First-principles data

Pb2ZrTiO6 [P4mm]
functional: GW (G0W0 from PBE)
calculated band gap: 3.6 eV

TiFeO₃ [#63]
functional: GGA-PBE
remark: doubtful: it includes the strain energy of another functional's geometry
energy relative to the Pnma structure: 36.87 meV/atom

LaLuO₃ (lanthanum lutetium oxide) [#11]
functional: GGA-PBEsol
formation energy: -3.6 eV per atom

AlN (aluminum nitride), uniaxial [112̄0] strain of -3%
functional: GW (G0W0 from PBE)
calculated smallest direct gap: 5.848 eV
experiment: unstrained AlN (wurtzite, P63mc): band gap 6.2 eV (298 K)

Li₄Ag₂ZnSn [#160], in the unit cell of Li₄Ag₂ZnGe
functional: GGA-PBEsol
density of states within about 0.2 eV of the Fermi level: 0.265 states/eV per atom

PrAlO3 [R-3c]
functional: r2SCAN+rVV10
largest spin moment on one atom: 1.843 μB

ZnSnO3 [R32], +1.2% biaxial strain in the (0001) plane
functional: rigid-ion Morse (force field)
energy relative to the unstrained cell: 3.080 meV/atom
mean in-plane stress, positive in tension: 3.620 GPa

cubic perovskite rubidium nickel fluoride
functional: r²SCAN
volume: 13 Å³ per atom
experiment: RbNiF3 (P63/mmc): volume 14.10 Å³/atom (diffraction)

orthorhombic GeS [Pnma]
functional: GW (G0W0 from PBE)
calculated smallest direct gap: 1.503 eV
experiment: smallest direct gap 1.7 eV (single crystal, 20 K, photoreflectance)

ordered Zr₀.₅Ti₀.₅S₂ [#59]
functional: r²SCAN
volume: 23 Å³ per atom

ZrWNi [#74], FM state
functional: GGA-PBE
formation energy: -0.1 eV per atom

ordered YGa₀.₅Al₀.₅O₃ [#146]
functional: SevenNet-0+D3(BJ) (machine-learned potential)
elastic constant C44: 78.37 GPa
Poisson's ratio (Hill average): 0.274
longitudinal speed of sound in a polycrystal: 6.649 km/s
transverse speed of sound in a polycrystal: 3.709 km/s
elastic Debye temperature: 556.8 K

SrLa₂HfO₆ [#14]
functional: r²SCAN
remark: doubtful: it includes the strain energy of another functional's geometry
formation energy: -3.7 eV per atom

BaFBr [#129], in the unit cell of SrFBr
functional: GLLB-SC
calculated band gap: 7.3 eV

Hf₂VSe₆, two-dimensional crystal
functional: GGA-PBE
density of states within about 0.2 eV of the Fermi level: 0.526 states/eV per atom
spin polarisation near the Fermi level: 82.88 %
largest spin moment on one atom: 1.218 μB

wurtzite CdTe [P63mc]
functional: GGA-PBEsol
bulk modulus: 42 GPa
experiment: CdTe (phase not stated): bulk modulus 42.4 GPa (298 K, adiabatic, from measured elastic constants)

10H-silicon carbide [#156], uniaxial [0001] strain of +1%
functional: Vashishta (force field)
volume: 10 Å³ per atom
experiment: unstrained SiC (P3m1): volume 10.34 Å³/atom (diffraction)

GeBiSbTe₄ [#3]
functional: r²SCAN
remark: doubtful: so small a gap may close between the k-points
calculated band gap: 0.1 eV
experiment: GeBiSbTe4 (trigonal, R-3m): band gap 0.2 eV

W₂Ta₃ [#69], uniaxial [100] strain of -1%
functional: r2SCAN+D3(BJ)
calculated band gap: 0.0 eV

Au₇Cu [#12]
functional: EAM (force field)
lowest optical phonon at the zone centre (negative if imaginary): 26.07 cm⁻¹

Rb5Fe2MnO6 [I-42d]
functional: r²SCAN
largest spin moment on one atom: 4.170 μB

MoTaS₄ [#187]
functional: r2SCAN+D3(BJ)
density: 6.004 g/cm³
mean distance to the nearest neighbour: 2.433 Å
lattice constant a: 3.247 Å
lattice constant c: 12.27 Å
mean distance from the Ta site to its 6 nearest neighbours: 2.448 Å

ordered ZnS₀.₅Se₀.₅ [#156], under 2 GPa pressure
functional: GGA-PBE
change in volume: -2.964 %

FeSi-type ruthenium monosilicide [#198]
functional: GGA-PBEsol
formation energy: -0.7 eV per atom
experiment: RuSi (phase not stated): formation enthalpy -67 kJ/mol (298 K)

RhNiCuAl₃ [#63]
functional: PET-OMat-S (machine-learned potential)
formation energy: -0.5 eV per atom

ordered Hf₀.₅Zr₀.₅Se₂ [#119]
functional: GGA-PBEsol
lowest optical phonon at the zone centre (negative if imaginary): -52.75 cm⁻¹

CrSn2 [Fddd]
functional: GGA-PBE
remark: not the ground state
volume: 20 Å³ per atom
experiment: volume 19.60 Å³/atom (diffraction)

Bi₅SbSe₆ [#156], in the unit cell of Bi₅SbTe₆
functional: PBE+D3(BJ)
mean distance to the nearest neighbour: 2.969 Å
mean distance from the Se site to its first shell of neighbours: 3.071 Å

GaAlN2 [P3m1], -1.5% uniaxial strain along [11-20]
functional: HSE06@PBE
calculated band gap: 4.4 eV

TiSn₃Se₈ [#164], uniaxial [11̄00] strain of +1%
functional: PBE+D3(BJ)
volume: 25 Å³ per atom

Sb2Sr2ZnFe2O8 [I4/mmm]
functional: r2SCAN+rVV10
largest spin moment on one atom: 2.860 μB

ScNbO₄ (scandium niobate) [#115]
functional: SevenNet-l3i5 (machine-learned potential)
remark: without LO-TO splitting
highest zone-center phonon frequency: 628 cm⁻¹